KCuO in I4/mmm by r²SCAN+rVV10 → magnetization M 0.00 μB per atom
(NO2)8Mo(AsF6)7F6 in P-1 by r²SCAN+rVV10 → calculated band gap 0.58 eV
tetragonal strontium chromium oxide SrCrO₄ in I4₁/a by r²SCAN+U → calculated band gap 2.72 eV [lab value: SrCrO4 (monazite-type, P21/c): band gap = 2.45 eV (optical absorption)]
tetragonal promethium mercury selenide Pm₄HgSe₃ in I4/mmm by r²SCAN+rVV10 → shear modulus 41 GPa, elastic modulus (E) 104 GPa
Fe2P-type Pd₂Si by GGA-PBEsol → formation energy -0.76 eV per atom [lab value: formation enthalpy = -240 kJ/mol (298 K)]
tetragonal Hf₃ZrTc₂ intermetallic in P4/mmm by r2SCAN meta-GGA → formation energy -0.35 eV per atom
monoclinic lutetium hafnium oxide Lu₂Hf₂O₇ in C2/m, Mg interstitial defect by r²SCAN, against HSE06's band edges → energy separation between the deepest defect level and the nearest band edge 1.00 eV
orthorhombic bismuth magnesium oxide Bi₂MgO₅ in Pbca by r2SCAN meta-GGA → ρ_calc 7.77 g/cm3, signed distance to the hull of all other phases (positive above) 34 meV atom⁻¹, cohesive energy 4.10 eV per atom
scheelite-type PbWO4 in I41/a by G₀W₀@r²SCAN → calculated G₀W₀ quasiparticle band gap 4.96 eV [lab value: optical gap = 3.8 eV (Urbach fit of room-temperature absorption edge)]
(101) orthorhombic molybdenum aluminum germanide MoAlGe surface in F222 by r2SCAN meta-GGA → surface energy γ 2.08 J m⁻²
cubic strontium calcium indium oxide SrCa₇In₁₆O₃₂ in P4̄3m by r²SCANh → formation energy -2.24 eV per atom
orthorhombic scandium titanium nitride ScTi₃N₄ in Cmmm by r2SCAN meta-GGA → ρ_calc 5.15 g/cm3, signed distance to the hull of all other phases (positive above) 11 meV atom⁻¹, cohesive energy 6.64 eV per atom, density of states at the Fermi energy 0.38 per eV per atom
orthorhombic hafnium cobalt silicide HfCoSi in Pnma by r2SCAN meta-GGA → largest atomic magnetic moment 0.80 μB, net magnetization 0.22 T, spin polarization ratio at the Fermi energy (absolute value) 16 %, energy of the lowest non-ferromagnetic order relative to the ferromagnetic state 17 meV per magnetic atom
monoclinic palladium bismuth sulfide Pd₃Bi₂S₂ in C2/m by r²SCAN+rVV10 → Wulff shape elongation 1.19, equilibrium crystal shape (ECS) flatness 1.37, Wulff area fraction of the main facet family 30 %, weighted surface energy of the Wulff shape 0.705 J m⁻², formation energy at a particle size of 5 nm -0.266 eV per atom, sphericity of the Wulff shape 0.91
orthorhombic cesium lutetium cadmium telluride CsLuCdTe₃ in Cmcm by r2SCAN meta-GGA → magnetization M 0.00 μB per atom
antiperovskite Cr₃GaN, neutral N vacancy by GGA-PBEsol → total magnetic moment difference (cell with one vacancy minus perfect cell) 0.00 μB